Simulation summary

Crystal; Space group; Case; Method; Remark; Highest Γ-point phonon frequency [cm⁻¹]; expt.
Al1 C2 Mg1 W4; P-6m2, no. 187; -; PBEsol; without LO-TO splitting; 685; -
HgGa4Sb4S; R3m; -; PET-OMat-S (machine-learned potential); without LO-TO splitting; 313; -
C15 NbCr2; Fd-3m; +0.5% biaxial strain in the (001) plane; PBEsol; without LO-TO splitting; 413; -
magnesium metasilicate post-perovskite; Cmcm, no. 63; [010] axis strained uniaxially by -1%; r2SCAN; without LO-TO splitting; 831; unstrained MgSiO3 (R-3): highest zone-centre phonon = 802 cm⁻¹ (powder, 293 K, Raman spectroscopy)
Cd1 N2 Si1; R-3m, no. 166; -; PBEsol; without LO-TO splitting; 1203; -
C2 Hg1 N2; I-42d, no. 122; at 0.5 gigapascals; r2SCAN+D3(BJ); without LO-TO splitting; 2269; C2 Hg1 N2 (I-42d) at ambient pressure: highest zone-centre phonon = 2194 cm⁻¹ (infrared spectroscopy)
Cd3 S3 Sn1 Te1; R3m, no. 160; with the lattice vectors of Cd3ZnS3Te; r2SCAN; without LO-TO splitting; 292; -
Sr1 Y1 Zn1; I4/mmm, no. 139; -; PET-OMAD-S (machine-learned potential); without LO-TO splitting; 156; -
NaSrIrH6; F-43m; -; LDA; without LO-TO splitting; 2058; -
Al3 Ir2 Rh1; Cmmm, no. 65; -; PBEsol; without LO-TO splitting; 365; -
rock-salt hafnium(III) nitride; Fm-3m, no. 225; shear strain of +3.6% between the [001] and [110] directions; PBEsol; without LO-TO splitting; 512; -
Ni8 Sn1; I4/mmm, no. 139; -; r2SCAN; without LO-TO splitting; 276; -
Hf1 Pd3; Pm-3m, no. 221; -; optPBE-vdW; without LO-TO splitting; 194; -
Ag1 Cl4 Cu3; I-42m, no. 121; (001)-plane biaxial strain: +1.6%, cell clamped out of plane; HSE06; without LO-TO splitting; 213; -
LaCo2Al; R-3m; on the lattice of LaPd2Al; r2SCAN; without LO-TO splitting; 316; -
TaNiGa; F-43m; -; PBEsol; without LO-TO splitting; 275; -
Co1 Ir1 Si4; R-3m, no. 166; -; PBEsol; without LO-TO splitting; 361; -
C1 Ga1 V2; P63/mmc, no. 194; -; r2SCAN; without LO-TO splitting; 700; -
ScCd3AlO6; R3m; at 16 GPa; PBEsol; without LO-TO splitting; 765; -
S3 Se1 Sn2; R-3m, no. 166; (0001) in-plane biaxial strain of -1.2%; PBEsol; without LO-TO splitting; 309; -
Ru4Zn2GaGe; P4/mmm; -; SevenNet-l3i5 (machine-learned potential); without LO-TO splitting; 222; -
Al1 Au1 Te2; I-42d, no. 122; -; SevenNet-l3i5 (machine-learned potential); without LO-TO splitting; 283; -
Li7O2Cl3; I4/mmm; on the lattice of Li7O2Br3; PBEsol; without LO-TO splitting; 563; -
Bi1 In1 S6 Sb2; Cm, no. 8; -; HSE06+D3(BJ); without LO-TO splitting; 314; -
Ag2Rh3Zn; P4/mmm; -; PET-OMat-S (machine-learned potential); without LO-TO splitting; 225; -
Ag1 F6 Ga1 Rb2; P-3m1, no. 164; -; PBEsol; without LO-TO splitting; 487; -
Al2 As3 In2 P1; C2/m, no. 12; (001) in-plane biaxial strain of +1.2%; PBEsol; without LO-TO splitting; 251; -
Ca1 Ge1; Cmcm, no. 63; (001) in-plane biaxial strain of +3%; PBEsol; without LO-TO splitting; 215; -
Al1 Ga3 Sc4; Cm, no. 8; at 20 gigapascals; r2SCAN; without LO-TO splitting; 419; -
Br4 I2 Nb1 O2 Ta1; Cm, no. 8; uniaxially strained by +1.6% along [001], zero transverse strain; r2SCAN+D3(BJ); without LO-TO splitting; 412; -
Br1 C1 N1; Pmmn, no. 59; -; LDA; "doubtful: it relaxed to a cell whose proportions differ from the given one's by over 8%; without LO-TO splitting"; 2194; highest zone-centre phonon = 2190 cm⁻¹ (polycrystal, 78 K, Raman)
Zn2TiO4; P-3m1; -; r2SCAN; without LO-TO splitting; 758; Zn2TiO4 (alloy, Fd-3m): highest zone-centre phonon = 721 cm⁻¹ (295 K, polarized Raman)